Simulation summary

| Crystal | Symmetry | observed | Functional | Volume per atom [Å3/atom] |
|---|---|---|---|---|
| Hf-Cr-Al compound HfCrAl | Amm2 | - | DFT-r2SCAN | 17 |
| Rb3CuO2 (rubidium copper oxide) | P2_1/c | volume = 23.79 Å³/atom (diffraction) | r2SCAN+U | 24 |
| Mn7PdN2 | P4/mmm | - | DFT-r2SCAN | 13 |
| Sc2SeS | R-3m | - | DFT-r2SCAN | 19 |